DFT results

CoCuRuW in Pmmm | hybrid DFT (HSE06) (remark: without LO-TO splitting) | highest optical phonon frequency at Γ 280 cm^-1
AsSTa in P21/c | DFT (r2SCAN) (remark: without LO-TO splitting) | highest optical phonon frequency at Γ 383 cm^-1
Ba2N2H in C2/c | vdW-DF2 (remark: without LO-TO splitting) | highest optical phonon frequency at Γ 1102 cm^-1
AgCu3Rh2 in P4/mmm | SevenNet-l3i5 (machine-learned potential) (remark: doubtful: it relaxed to a cell whose proportions differ from the given one's by over 8%; without LO-TO splitting) | highest optical phonon frequency at Γ 239 cm^-1
BaPdInZn2 in I4mm | SevenNet-l3i5 (machine-learned potential) (remark: without LO-TO splitting) | highest optical phonon frequency at Γ 170 cm^-1
GdPdZn2Al in Imm2 | MACE-MPA-0 (machine-learned potential) (remark: without LO-TO splitting) | highest optical phonon frequency at Γ 229 cm^-1
Cl4Cs2F2Se in I4/mmm, +0.75% uniaxial strain along [110] | PET-MAD-S 1.6 (machine-learned potential) (remark: without LO-TO splitting) | highest optical phonon frequency at Γ 434 cm^-1
Pb3S4Sn in R-3m, +2.4% biaxial strain in the (0001) plane | DFT (r2SCAN) (remark: without LO-TO splitting) | highest optical phonon frequency at Γ 228 cm^-1
CrB-type NbB in Cmcm, +4.5% biaxial strain in the (010) plane, other dimensions held | DFT (PBEsol) (remark: without LO-TO splitting) | highest optical phonon frequency at Γ 510 cm^-1
HgPtTi in P4/nmm, +1.2% shear strain between [100] and [001] | hybrid DFT (HSE06) (remark: without LO-TO splitting) | highest optical phonon frequency at Γ 266 cm^-1
AuNiSn in I4/mmm, +1.5% uniaxial strain along [100], other dimensions held | DFT (r2SCAN) (remark: without LO-TO splitting) | highest optical phonon frequency at Γ 193 cm^-1
Cs2HgNa2Sb2 in R-3m | BLYP+D3(BJ) (remark: without LO-TO splitting) | highest optical phonon frequency at Γ 192 cm^-1
hexagonal close-packed Ru, -2% uniaxial strain along [1-100] | EAM (force field) (remark: without LO-TO splitting) | highest optical phonon frequency at Γ 321 cm^-1
Cd2Se2SnTe2 in P2, at 6 GPa | DFT (PBEsol) (remark: without LO-TO splitting) | highest optical phonon frequency at Γ 220 cm^-1
Cu2Ga2MgZn in P-3m1 | DFT (PBEsol) (remark: without LO-TO splitting) | highest optical phonon frequency at Γ 262 cm^-1
AlLa2Mg in Fm-3m | DFT (LDA) (remark: without LO-TO splitting) | highest optical phonon frequency at Γ 209 cm^-1
ScAgW2O8 in I-4m2, at 7.5 GPa | DFT (PBEsol) (remark: without LO-TO splitting) | highest optical phonon frequency at Γ 994 cm^-1
CdGaInSe2Te2 in C2 | PET-MAD-S 1.6 (machine-learned potential) (remark: without LO-TO splitting) | highest optical phonon frequency at Γ 234 cm^-1
Ir3Sc in Pm-3m, on the lattice of TiIr3 | HSEsol (remark: without LO-TO splitting) | highest optical phonon frequency at Γ 299 cm^-1
GaNi2Y2 in Immm, -0.75% biaxial strain in the (001) plane | PET-OMat-S (machine-learned potential) (remark: without LO-TO splitting) | highest optical phonon frequency at Γ 213 cm^-1
B20 NiSi in P213, -2% biaxial strain in the (001) plane | MACE-MPA-0 (machine-learned potential) (remark: without LO-TO splitting) | highest optical phonon frequency at Γ 382 cm^-1; vs experiment: NiSi (Pnma): highest zone-centre phonon = 398 cm⁻¹ (film, Raman scattering at room temperature)
Sc2Se3 in Pnma | DFT (PBEsol) (remark: without LO-TO splitting) | highest optical phonon frequency at Γ 272 cm^-1
omega-phase Ti, +0.75% uniaxial strain along [0001] | HSEsol (remark: without LO-TO splitting) | highest optical phonon frequency at Γ 253 cm^-1
L12 FeNi3 in Pm-3m, -3% uniaxial strain along [110] | SevenNet-0 (machine-learned potential) (remark: without LO-TO splitting) | highest optical phonon frequency at Γ 309 cm^-1